{"formula": "MnCu2O5", "sg": "C2/m", "case": "neutral oxygen monovacancy (2-fold site), 32-atom simulation cell, with respect to the elemental phases", "xc": "HSE", "remark": "doubtful: it includes the strain energy of another functional's geometry", "E_form [eV]": -4.4}
{"formula": "MnFeCu2Te4", "sg": "P-42m", "xc": "PBEsol+DMFT", "remark": "not the ground state", "largest long-lived d-shell local moment in the paramagnetic state [Bohr magnetons]": 3.336, "maximum instantaneous local moment of a d shell [Bohr magnetons]": 3.548}
{"formula": "NbVMo8Si6", "sg": "C2", "case": "neutral silicon monovacancy (next to 8 Mo, 1 Nb and 1 V), 32-atom simulation cell, with respect to the elemental phases", "xc": "r²SCAN+SOC", "remark": "doubtful: it includes the strain energy of another functional's geometry", "E_form [eV]": 3.3}
{"formula": "Co3GaC", "sg": "Pm-3m", "case": "germanium replacing gallium, 1/7 substitution", "xc": "r²SCAN+SOC", "remark": "doubtful: it includes the strain energy of another functional's geometry", "ΔE_sub [eV]": 0.7}
{"formula": "Au3Ag2In4", "sg": "P3m1", "xc": "vdW-DF3-opt1", "remark": "doubtful", "DOS within ~0.2 eV of EF [states/eV per atom]": 0.350}
{"formula": "SrIrSi", "sg": "P213", "case": "Ge substituting for Si, 1 in 8", "xc": "optPBE-vdW", "DOS within ~0.4 eV of EF [states/eV per atom]": 0.589}
{"formula": "SrBeSbH(11-20) surface", "sg": "P3m1", "case": "t_film = 16.8 Å", "xc": "GGA-PBEsol", "electron affinity [eV]": 3.3}
{"formula": "HgZn2S3", "sg": "R3", "case": "neutral sulfur monovacancy (site 1 of 4), 24-atom simulation cell, with respect to the elemental phases", "xc": "GGA-PBEsol", "E_form [eV]": 1.8}
{"formula": "La4SnSe3", "sg": "I4/mmm", "case": "Sb substituting for Sn, 1 in 4", "xc": "r²SCAN", "ΔE_sub [eV]": -0.9}
{"formula": "Y2Sc6Sb3As5", "sg": "Imm2", "xc": "TM", "remark": "doubtful: it includes the strain energy of another functional's geometry", "ΔEf [eV atom⁻¹]": -1.2}
{"formula": "Au6In3Sb2", "sg": "P21/c", "case": "(001) surface, 4.9 Å film", "xc": "r²SCAN", "remark": "doubtful: the cells may differ in a second way, such as a distortion that only some of them made, so their differences needn't come from the stated change", "work function [eV]": 4.4}
{"formula": "LaVO4", "sg": "I41/a", "case": "neutral native oxygen interstitial, 48-atom simulation cell", "xc": "B3LYP", "theoretical largest spacing between adjacent energy levels near the Fermi level [eV]": 4.685, "theoretical E_gap (HOMO-LUMO) [eV]": 4.685, "experiment": "undoped LaVO4 (monoclinic monazite, P21/c): band gap 3.5 eV (powder)"}
{"formula": "NbOsSb", "sg": "F-43m", "case": "neutral osmium monovacancy, 24-atom simulation cell, with respect to the elemental phases", "xc": "r²SCAN", "E_form [eV]": 3.5}
{"formula": "RhCu2Al3", "sg": "P4/mmm", "xc": "rev-vdW-DF2", "remark": "doubtful: it includes the strain energy of another functional's geometry", "ΔEf [eV atom⁻¹]": -0.5}
{"formula": "YCuO3", "sg": "Pnma", "case": "neutral oxygen monovacancy (next to 1 Cu), 40-atom simulation cell", "xc": "PBEsol+DMFT", "largest long-lived d-shell local moment in the paramagnetic state [Bohr magnetons]": 0.646, "maximum instantaneous local moment of a d shell [Bohr magnetons]": 0.946}
{"formula": "ScHfCu", "sg": "I4mm", "case": "(110) surface, 6.7 Å film", "xc": "r²SCAN", "work function [eV]": 3.4}